Calculated properties

orthorhombic Ni<sub>3</sub>Cu<sub>3</sub>Sn<sub>2</sub> in #38, +0.75% biaxial strain in the (001) plane / DFT-PBEsol / computed electronic band gap 0.00 eV
trigonal InGaN<sub>2</sub> in #156 / GW (G0W0 from PBE) / computed electronic band gap 0.87 eV; vs experiment: In0.5Ga0.5N (alloy, wurtzite, P63mc): band gap = 1.75 eV (film, 295 K, optical absorption)
trigonal Mg<sub>3</sub>NiGe<sub>2</sub>O<sub>8</sub> in #164 / PBE+U / net magnetic moment μ 0.00 μB per atom
orthorhombic MgZn<sub>3</sub>O<sub>4</sub> in #38, +2.25% uniaxial strain along [001] / DFT-PBE / distance from oxygen to the furthest atom in its first coordination sphere 2.055 angstrom / ⟨ε<sub>⊥</sub>⟩ -0.621 %
TiSi2O6 in C2, -0.8% biaxial strain in the (001) plane / AM05+U / cell volume per atom 15.2 Å^3/atom
AuGaSe2 in P-3m1 / DFT (r2SCAN) / cell volume per atom 20.4 Å^3/atom
rhombohedral AuBiPI in #160 / DFT-PBEsol / crystal density 8.433 g/cm3 / mean nearest-neighbour distance 2.779 angstrom / lattice constant a 4.202 angstrom / average Au-site bond length (6 nearest neighbors) 2.701 angstrom
orthorhombic ZrSiO<sub>4</sub> in #22 / DFT-PBE / crystal density 2.635 g/cm3 / mean nearest-neighbour distance 1.741 angstrom / lattice constant a 5.133 angstrom / unit-cell parameter b 10.77 angstrom / length of lattice vector c 16.73 angstrom / average Zr-site bond length (4 nearest neighbors) 1.963 angstrom; vs experiment: ZrSiO4 (zircon, I41/amd): density = 4.7 g/cm³ (298 K)
trigonal In<sub>3</sub>Ga<sub>5</sub>N<sub>4</sub>As<sub>4</sub> in #156, +1.5% uniaxial strain along [1-100] / DFT-PBE / ⟨ε<sub>⊥</sub>⟩ -0.438 %
tetragonal PtNi<sub>3</sub>CuAl<sub>3</sub> in #99 / DFT-PBE / formation energy per atom -0.58 eV/atom
orthorhombic Mn<sub>5</sub>FeSn<sub>2</sub> in #38, +2% uniaxial strain along [010] / DFT-PBEsol / lattice constant a 4.205 angstrom / unit-cell parameter b 5.476 angstrom / length of lattice vector c 9.217 angstrom / crystal density 8.888 g/cm3 / mean nearest-neighbour distance 2.482 angstrom / shortest Sn nearest-neighbour distance 2.684 angstrom
Au2ScGaO4 in P-3m1 / r2SCAN+D3(BJ) / B<sub>0</sub> 165 GPa